Calculated properties

* Al₃InP₂Sb₂ (Cm, monoclinic), (001) biaxial strain, ε = -2%: r²SCAN cell volume per atom 25.2 A^3/atom
* AlGaIn₄NP₅ (Cm, monoclinic): r²SCAN cell volume per atom 22.1 A^3/atom
* Co₇NiTi₄ (P2/m, monoclinic): EAM (force field) cell volume per atom 13.1 A^3/atom
* AgLiTe (F4̄3m, cubic): SCAN0 cell volume per atom 22.4 A^3/atom
* GeO₄Sr₂ (P2₁/c, monoclinic): vdW-DF3-opt2 cell volume per atom 14.9 A^3/atom
* AuCo₂Fe₂Ti (Imm2, orthorhombic), (001) biaxial strain, ε = +1%: r²SCAN (remark: doubtful) cell volume per atom 13.2 A^3/atom
* VIrSi (F-43m): rSCAN cell volume per atom 15.6 A^3/atom
* HfTaNb7 (Cm): SG4 cell volume per atom 17.9 A^3/atom
* Cs₃InP₂ (Ibam, orthorhombic): r²SCAN+D4+SOC cell volume per atom 37.8 A^3/atom [measured: Cs3InP2 (P-1): volume = 38.09 Å³/atom (diffraction)]
* CrRh2 (P63/mmc), -1% biaxial strain in the (11-20) plane: SCAN+rVV10 cell volume per atom 12.6 A^3/atom
* Pb3Si5 (Pmm2): optB88-vdW cell volume per atom 27.6 A^3/atom
* Cu₄OS₃ (I4̄2m, tetragonal): PBEsol cell volume per atom 15.4 A^3/atom